Calculated properties

With PBEsol+D3, we obtain for HgCd3Se2Te2 (Cmm2) an electron effective mass of 0.05 m₀.
Calculations on VWSe2Te2 (P-6m2, no. 187) with vdW-DF-cx yield a magnetization M of 0.2 Bohr magnetons per atom.
With DFT-HSE06, we obtain for Zr2PdAl3 (R-3m) (+1.5% uniaxial strain along [1-100]) (remark: without LO-TO splitting) a highest optical phonon frequency at Γ of 439 cm^-1.
With DFT-HSE06, we obtain for 3R-silver indium oxide (-1.2% strain applied along the [1-100] axis) an average volume per atom of 15 Å³ per atom. Measurements on unstrained AgInO2 (R-3m) find a volume of 14.63 Å³/atom (diffraction).
Calculations on HfIn2 (P4/mmm, no. 123) with DFT-PBEsol (remark: doubtful: two programs disagree under PBEsol) yield an electrical resistivity at 300 K of 16 μΩ cm.
With DFT-PBEsol, we obtain for KNaMgZnP2 (Pmm2, no. 25) a maximum zone-centre phonon frequency ω_max of the modelled cell of 345.7 cm^-1 and a mixing energy relative to KNaMg2P2 and KNaZn2P2 in the P4mm structure of -3.812 meV per atom.
With GFN1-xTB (tight binding), we obtain for In3P2As (Pmn21) (remark: without LO-TO splitting) a highest optical phonon frequency at Γ of 348 cm^-1.
Calculations on AgAuSn2 (P4/mmm, no. 123) with PET-OMat-S (machine-learned potential) yield a min. optical phonon freq. at Γ (imag. as negative) of 30.40 cm^-1.
With PET-MAD-S 1.6 (machine-learned potential), we obtain for FrKTiCl6 (F-43m, no. 216) a Hill shear modulus of 7.28 GPa, a Hill Young's modulus EH of 19.07 GPa, a single-crystal elastic constant C11 of 23.08 GPa, a single-crystal elastic constant C12 of 13.56 GPa, a single-crystal elastic constant C44 of 9.68 GPa and a Poisson's ratio (Voigt–Reuss–Hill average) of 0.310.
With DFT-HSE06, we obtain for BaPt2Cd2 (I4/mmm) (at 3 GPa) a computed band gap Eg of 0.0 eV.
Calculations on AuSnSb (F-43m) with HISS+SOC yield an electronic DOS in a window of about ±0.2 eV centered on the Fermi energy of 0.258 states/eV per atom and a ⟨vF⟩ of 6.251 10⁵ m/s.
With HSE06+BSE, we obtain for Ta2O5 (C2/m) (-2% biaxial strain in the (100) plane) a binding energy of the lowest zero-momentum exciton of 0.743 eV, an EX (lowest bright state) of 3.633 eV and a 589 nm refractive index with excitonic contributions included of 2.176. In experiments on unstrained Ta2O5 (phase not stated), the refractive index is 2.28 (at 400 nm).
Calculations on WC-type NbN (P-6m2) (+3.6% shear strain between [11-20] and [0001]) with LAK yield a computed band gap Eg of 0.0 eV. When unstrained NbN (δ, cubic, Fm-3m) is measured, the band gap is 0 eV (a metal, no gap).
Calculations on K2AuCuTe2 (P-6m2, no. 187) with PBE0-1/3 yield a computed lowest direct bandgap of 1.566 eV.
With DFT-PBEsol, we obtain for LaPt2Ag3 (P6/mmm, no. 191) an E_form of -0.4 eV atom⁻¹.
With DFT-PBEsol, we obtain for M'-YTaO4 (P2/c) (+1% biaxial strain in the (100) plane) an average volume per atom of 12 Å³ per atom. As measured, unstrained YTaO4 (P2/c) has a volume of 12.21 Å³/atom (diffraction).
With PBEsol0, we obtain for tin monocarbide (SnC) (P3m1, no. 156) (under biaxial strain of +2.4% in the (0001) plane, other dimensions fixed) a computed lowest direct bandgap of 1.874 eV.
With DFT-PBEsol, we obtain for Sr4HfPbO8 (P2/m, no. 10) an average volume per atom of 15 Å³ per atom.
Calculations on CaMg2CdO4 (Cmmm, no. 65) (+3% (001) biaxial strain) with DFT-r2SCAN yield an average volume per atom of 12 Å³ per atom.
With DFT (LDA), we obtain for BaPdIn (P-6m2, no. 187) (remark: without LO-TO splitting) a highest optical phonon frequency at Γ of 168 cm^-1.
Calculations on Ti2AgGa (Fm-3m) with rMS-RPBEl yield an average volume per atom of 16 Å³ per atom.
Calculations on CdHgTe2 (Pmm2, no. 25) with Stillinger-Weber (force field) yield an average volume per atom of 34 Å³ per atom.
With evGW@r2SCAN, we obtain for BaSrScNbO6 (Cm, no. 8) a computed lowest direct bandgap of 5.316 eV.
Calculations on WTiS2Se2 (P-6m2, no. 187) with rVV10 yield an E_form of -0.9 eV atom⁻¹.
Calculations on TiWS2Te2 (P3m1) with rVV10 yield an average volume per atom of 23 Å³ per atom.
With PET-OMat-S (machine-learned potential), we obtain for TaMoRu4Rh2 (P4/mmm, no. 123) a Hill shear modulus of 130.8 GPa, a Hill Young's modulus EH of 338.0 GPa, a single-crystal elastic constant C11 of 469.4 GPa, a single-crystal elastic constant C12 of 124.2 GPa, a single-crystal elastic constant C13 of 220.9 GPa and a single-crystal elastic constant C33 of 366.0 GPa.
With vdW-DF-cx, we obtain for Zr2TeSe6 (C2/m, no. 12) an electron effective mass of 0.45 m₀.
With DFT-r2SCAN, we obtain for Zr2TiAu (P4/mmm, no. 123) (-1.6% (100) biaxial strain) (remark: without LO-TO splitting) a highest optical phonon frequency at Γ of 249 cm^-1.
Calculations on MgZrPdZn (F-43m, no. 216) with HSEsol+SOC yield an electronic DOS in a window of about ±0.2 eV centered on the Fermi energy of 0.392 states/eV per atom and a ⟨vF⟩ of 4.918 10⁵ m/s.
With optB88-vdW+U, we obtain for InVO2 (R-3m, no. 166) (applied [0001]–[1-100] shear of +4.5%) an electronic DOS in a window of about ±0.2 eV centered on the Fermi energy of 0.097 states/eV per atom, a spin polarisation near the Fermi level of 1.98 % and a maximum site-projected spin moment of 1.881 μ_B.
Calculations on YCuAl (P-62m, no. 189) with DFT-HSE06 yield an electronic DOS in a window of about ±0.2 eV centered on the Fermi energy of 0.380 states/eV per atom.
With r2SCAN+D3(BJ)-ATM, we obtain for Mg4SnSiO8 (I-4, no. 82) an E_form of -2.7 eV atom⁻¹.